crystal, symmetry, system, experiment, method, remark, calculated electronic band gap [eV]
In3Al3N5As, P3m1, -, -, hybrid DFT (HSE06), -, 0.00
Ba2ZnAsSb, P21/m, -, -, hybrid DFT (HSE06), -, 0.94
V3Ti, Cmmm, -, -, hybrid DFT (HSE06), -, 0.00
LiO, C2/m, at 3 GPa, "LiO (P63/mmc) at ambient pressure: optical gap = 3.0 eV (powder, 295 K, UV/Vis diffuse reflectance)", hybrid DFT (HSE06), -, 5.04
scheelite lutetium orthovanadate, -, -, LuVO4 (I41/amd): band gap = 3.76 eV (optical absorption), PBEsol+U, -, 2.98
Al2Te5, Cmc21, under biaxial strain of -1% in the (001) plane, -, DFT (LDA), -, 0.99
Hg2MnZnS2Se2, P1, -, -, M06-SX, -, 1.54
BeCu2GeTe4, I-42m, -, -, hybrid DFT (HSE06), doubtful, 0.34
Zn4InGaO7, P63/mmc, "(0001) in-plane biaxial strain of +2.4%, no out-of-plane cell relaxation", "Zn4InGaO7 (amorphous): optical gap = 2.85 eV (298 K, nominal target composition, film Zn content differs, Tauc plot)", hybrid DFT (HSE06), -, 2.64
L12 Pt3Ga, Pm-3m, -, -, HISS, -, 0.00
TaW5, Cmmm, -3.6% [001] uniaxial strain, -, HISS, -, 0.00
Ta4CrRu3N4, I4mm, -, -, DFT-PBEsol, -, 0.00